Simulation summary

When monoclinic MoNbPt2 (Pm) is calculated with r²SCAN, the shortest Nb nearest-neighbour distance is 2.720 angstrom and the largest Nb–ligand distance in the first coordination shell is 2.939 angstrom.
When rhombohedral AsI3 (R-3) (at a pressure of 4 GPa) is calculated with SevenNet-0+D3(BJ) (machine-learned potential), the lowest zone-center optical phonon frequency (negative if imaginary) is 43.55 cm⁻¹.
When Nb2O5 (P2/m) (-2% uniaxial strain along [010]) is calculated with r²SCAN, the hole conductivity effective mass (directional harmonic mean) is 1.786 mₑ, the E(ε) − E(0) is 7.170 meV/atom and the stress along the uniaxial loading direction (positive for tension) is -7.459 GPa.
We ran PET-MAD-S 1.6 (machine-learned potential) on InGa2BP4 (P3m1) (P3m1 order with 30% unlike pairs) and found that its mean atomic volume is 19.3 Å³/atom.
We ran GGA-PBEsol on trigonal C5Si3V2 (P3m1) (lattice fixed to that of W2Si3C5) and found that its average nearest-neighbor distance ⟨dNN⟩ is 1.917 angstrom and its mean V-site bond distance (CN = 4) is 1.994 angstrom.
We ran RPBE on fluorite-type GeO2 and found that its theoretical electronic band gap is 0.00 eV. Experimentally, GeO2 (rutile, P42/mnm) has a band gap of 4.68 eV (10 K, optical absorption).
When Hf2ZrNbO8 (R3m) (on the lattice of Hf2ZrGeO8) is calculated with r²SCAN+D3(BJ)-ATM (remark: doubtful), the DOS within ~0.4 eV of EF is 0.323 states/eV per atom.
When trigonal I3Sc (P-31m) is calculated with PBE+D3(BJ), the Hill shear modulus is 9.04 GPa, the modulus of elasticity (Hill average) is 22.15 GPa, the single-crystal elastic constant C11 is 36.12 GPa, the single-crystal elastic constant C12 is 8.99 GPa and the single-crystal elastic constant C13 is 3.47 GPa.
We ran revTPSS on KYHf2O6 (P4/mmm) (on the lattice of KLaHf2O6) and found that its theoretical Eg^dir is 3.504 eV.
When CdCl2-type Cl2Ni (R-3m) (-1% (0001) biaxial strain) is calculated with TASK, the maximum spin magnetic moment on a single atom is 1.626 μB. When unstrained Cl2Ni (CdCl2 type, R-3m) is measured, the ordered moment is 2.11 μB (for Ni).
When monoclinic LuNi4Si4Y (C2/m) (+0.75% (001) biaxial strain) is calculated with SevenNet-l3i5 (machine-learned potential), the E(ε) − E(0) is 1.237 meV/atom and the average in-plane stress (tensile positive) is 1.775 GPa.
We ran MACE-MPA-0 (machine-learned potential) on monoclinic AlGaN3Y (Cm) ([100] axis strained uniaxially by +1.5%) and found that its E(ε) − E(0) is 1.501 meV/atom and its stress along the uniaxial loading direction (positive for tension) is 2.466 GPa.